First-principles data

orthorhombic Co5Pt6Si (space group Cmmm, #65)
functional: r2SCAN
density of states within about 0.4 eV of the Fermi level: 0.722 states/eV per atom
spin polarisation near the Fermi level: -62.28 %
largest spin moment on one atom: 2.179 μB

Ca4Co3Ir3Pb2 (space group R-3m), +3% biaxial strain in the (0001) plane
functional: TASK
density of states within about 0.4 eV of the Fermi level: 0.637 states/eV per atom
spin polarisation near the Fermi level: -33.19 %
largest spin moment on one atom: 1.947 μB

trigonal Cu2CoLa6Ba3 (space group P-31m, #162)
functional: r2SCAN
density of states within about 0.4 eV of the Fermi level: 1.513 states/eV per atom

cubic Bi3Sn4In4Sb (space group P-43m, #215), external pressure of 2 GPa
functional: MS-B86bl
remark: doubtful
density of states within about 0.4 eV of the Fermi level: 0.325 states/eV per atom

trigonal ordered Sb2Se0.5S0.5 (space group P-3m1, #164), same cell size and shape as Bi4SeS
functional: HSE06
density of states within about 0.4 eV of the Fermi level: 0.466 states/eV per atom

cubic Al12V (space group Im-3, #204)
functional: LDA
density of states within about 0.4 eV of the Fermi level: 0.532 states/eV per atom

rhombohedral Co3AsO8 (space group R-3m, #166), external pressure of 20 GPa
functional: r2SCAN
density of states within about 0.4 eV of the Fermi level: 0.448 states/eV per atom
spin polarisation near the Fermi level: -92.20 %
largest spin moment on one atom: 0.527 μB

monoclinic V3TaB4 (space group Pm, #6)
functional: r2SCAN
density of states within about 0.4 eV of the Fermi level: 0.293 states/eV per atom
energy relative to the Cm order: -5.110 meV/atom

orthorhombic ordered GeAs0.5P0.5 (space group Amm2, #38)
functional: BEEF-vdW
density of states within about 0.4 eV of the Fermi level: 0.238 states/eV per atom

trigonal ordered HfSe1.75Te0.25 (space group P3m1, #156), (0001) plane strained biaxially by -4.5%, remaining dimensions unchanged
functional: TPSS
density of states within about 0.4 eV of the Fermi level: 0.189 states/eV per atom

L10 PtFe (space group P4/mmm)
functional: r2SCAN
remark: not the ground state
density of states within about 0.4 eV of the Fermi level: 0.878 states/eV per atom
largest spin moment on one atom: 3.331 μB
expt.: ordered moment = 2.8 μB (for Fe, by neutron diffraction, on a bulk sample)

orthorhombic MoNb2TaS8 (space group Pmm2, #25), external pressure of 1 GPa
functional: LDA
density of states within about 0.4 eV of the Fermi level: 0.584 states/eV per atom

Co2N (space group Pnnm)
functional: r²SCAN+SOC
density of states within about 0.4 eV of the Fermi level: 0.819 states/eV per atom

In7PBi4Sb2 (space group R3m)
functional: r2SCAN
density of states within about 0.4 eV of the Fermi level: 0.084 states/eV per atom

orthorhombic InCuSbTe4 (space group Imma, #74)
functional: HSE06
density of states within about 0.4 eV of the Fermi level: 0.379 states/eV per atom

monoclinic Sn3Ga2Cd2 (space group C2/c, #15), ordering with P-1 symmetry, 75% of pairs unlike
functional: HSE06
density of states within about 0.4 eV of the Fermi level: 0.388 states/eV per atom